Calculated properties

crystal	symmetry	system	experiment	method	remark	result
wolframite indium orthoniobate	-	-	volume = 11.96 Å³/atom (diffraction)	SevenNet-l3i5+D3(BJ) (machine-learned potential)	-	volume 12.4 Å³ per atom
ordered In0.5Al0.5P	P3m1, No. 156	neutral antisite Al on the P sublattice (next to 4 Al), 32-atom host supercell, chemical potentials taken from the elemental phases	-	PBE	doubtful	formation energy 3.66 eV
ordered Sn0.5Si0.5	P1, No. 1	-	-	PBEsol	-	volume 23.7 Å³ per atom
CaZn3O4	Amm2	-	-	rigid-ion Morse (force field)	-	volume 13.8 Å³ per atom